DFT results

We ran PBEsol on rhombohedral Cd3ZnS3Se (space group R3m, No. 160) (+2.4% biaxial strain parallel to (10-10)) (remark: without LO-TO splitting) and found that its ω_max(Γ) is 281 cm^-1.
When InAl2Sb3 (space group P3m1) (at 1.5 GPa) is calculated with PBEsol (remark: without LO-TO splitting), the ω_max(Γ) is 327 cm^-1.
We ran PET-OMat-S (machine-learned potential) on orthorhombic Ga4PAs3 (space group Amm2, No. 38) (in the In4PAs3 lattice) (remark: without LO-TO splitting) and found that its ω_max(Γ) is 239 cm^-1.
When rutile SnO2 (space group P42/mnm) (+3% biaxial strain in the (001) plane) is calculated with PET-MAD-S 1.6 (machine-learned potential) (remark: without LO-TO splitting), the ω_max(Γ) is 710 cm^-1. Experimentally, unstrained SnO2 (P42/mnm) has a highest zone-centre phonon of 781 cm⁻¹ (Raman).